| formula | symmetry | system | method | remark | result | expt. |
|---|---|---|---|---|---|---|
| CuSiTe2 | C2/m | - | r2SCAN+rVV10 | - | mean atomic volume 26.4 Å^3/atom | - |
| TiNbO₂ | R-3m | - | r²SCAN | - | formation energy -2.48 eV/atom | - |
| ordered Cs₂Te₁.₅SeS₀.₅ | P1 | - | r2SCAN+rVV10 | - | mean atomic volume 39.4 Å^3/atom | - |
| orthorhombic Ga₂Se₃ | Imm2 | (112) slab | r2SCAN+rVV10 | may be polar | γ_surf 0.58 J/m2 | - |
| ordered Sn₀.₅Ge₀.₅Se₀.₅S₀.₅ | R3m | - | HSE06+D3 | - | calculated energy gap 0.48 eV | - |
| La₂Cd₁₄Ga₃ | R-3m | element: La | a learned potential, harmonic, on a structure that the potential relaxed and DFT didn't | - | wavenumber of the lowest-lying q = 0 optical phonon computed with an ML potential (negative for an unstable mode) 27 cm-1; MLIP highest zone-center phonon frequency without the non-analytical correction 191 cm-1; minimum phonon frequency over cell-doubling q-points with a machine-learned interatomic potential (negative values denote imaginary frequencies) 18 cm-1; frequency of the most unstable phonon mode with a machine-learned interatomic potential (negative, or 0 if all modes are stable) 0 cm-1; upper limit of the phonon spectrum predicted by an ML potential 201 cm-1; ⟨ω_ph⟩ (ML potential) 95 cm-1 | - |
| GeSbTe | P3m1 | temperature: 300, bands: hse06, carriers: electrons, doping: 19 | phonons at Γ and the response to a field (r2SCAN+rVV10) | - | low-frequency dielectric constant used as input to AMSET 66.3; effective polar optical phonon energy 16 meV | - |
| Tl₂TiO₃ | C2/c | - | r2SCAN+U | - | crystal density 7.58 g/cc; energy relative to competing phases 36 meV atom⁻¹ | - |
| BeB₄ | Im-3m | - | r²SCAN | - | formation energy 1.03 eV/atom | BeB4 (phase not stated): formation enthalpy -20.8 kcal/mol (298 K) |
| TaVC | P3m1 | spin-orbit: if heavy | Ziman's formula (on r2SCAN's electron-phonon coupling, with PBEsol's spin-orbit correction) | - | temperature coefficient of the phonon-limited resistivity at 300 K (r2SCAN, with any spin-orbit correction) 0.424 % per K | - |
| Na₂LiTaNb₂O₆ | P3m1 | (0001) slab | r²SCAN | may be polar | γ_surf 1.04 J/m2 | - |
| wayneburnhamite (Ca₂Pb₃Si₃O₁₁) | - | - | r2SCAN+rVV10 | - | formation energy -2.67 eV/atom | - |
| Sb₂TeSe₂ | P-3m1 | - | r2SCAN+rVV10 | - | mean atomic volume 29.5 Å^3/atom | Sb2TeSe2 (R3m): volume 28.79 Å³/atom (diffraction) |
| SrCdSn2O6 | R-3 | - | HSE | - | calculated smallest direct band-gap energy E_g,dir 3.55 eV; crystal density 6.42 g/cc | - |
| monoclinic MgWO₄ | - | - | r2SCAN+U | - | crystal density 6.89 g/cc; energy relative to competing phases -100 meV atom⁻¹ | density 6.8 g/cm³ (monoclinic) |
| CaFe2O4-type BaGd₂O₄ | - | - | r2SCAN, with HSE06's ε∞ | - | max. Gamma-point phonon frequency (incl. LO/TO splitting) 571 cm-1 | - |
| LiHgTaS₄ | I-4 | - | DD-r2SCANH with spin-orbit coupling | - | calculated energy gap 2.37 eV | - |
| NaInP₂ | P-42₁m | - | ensemble Monte Carlo (on r2SCAN's valleys corrected by HSE06) | - | drift velocity of electrons in an electric field of 100 kV/cm 0.75 10⁷ cm/s | - |
| CsNb₆S₈ | P-6 | - | anisotropic Eliashberg theory in r2SCAN | - | anisotropic Eliashberg T_c (r2SCAN) 1.1 K | - |
| Na₇BiMg₂HgTeO₁₂ | C2 | - | HSE | - | calculated smallest direct band-gap energy E_g,dir 2.84 eV | - |
| RaNiO3 | P63/mmc | - | r2SCAN+U | - | shear elastic modulus 34 GPa; modulus of elasticity 90 GPa | - |
| Ti₆In₂N | I4/mmm | - | r²SCAN | the magnetic order is undecided | magnetic moment 0.31 μB per atom | - |
| NaPb₂LaSnSe₅ | Cm | - | r2SCAN with the gap of HSE06, with independent particles | - | film extinction coefficient at 365 nm 2.31; real part of the film's complex refractive index at 365 nm 3.82 | - |
| zinc blende CdSe | F-43m | temperature: 300 | GGA-PBEsol | - | κ_L in the highest-conductivity direction (BTE, PBEsol, 300 K) 8.59 W m⁻¹ K⁻¹; directionally averaged isotopically pure lattice thermal conductivity κ_lat at 300 K from the Boltzmann transport equation with the PBEsol functional 8.92 W m⁻¹ K⁻¹; τ_4ph⁻¹/τ_tot⁻¹ of heat-carrying modes (300 K, BTE, PBEsol) 43.3 %; phonon mean free path at 50% cumulative lattice thermal conductivity at 300 K (BTE, PBEsol) 198.6 nm; a-axis lattice thermal conductivity at 300 K (BTE, PBEsol) 8.59 W m⁻¹ K⁻¹; PBEsol phonon thermal conductivity in the b direction at 300 K from Boltzmann transport theory 8.59 W m⁻¹ K⁻¹ | CdSe (hexagonal, point group 6mm, P63mc): thermal conductivity 6.2 W/(m K) (single crystal, in the basal plane, 293 K) |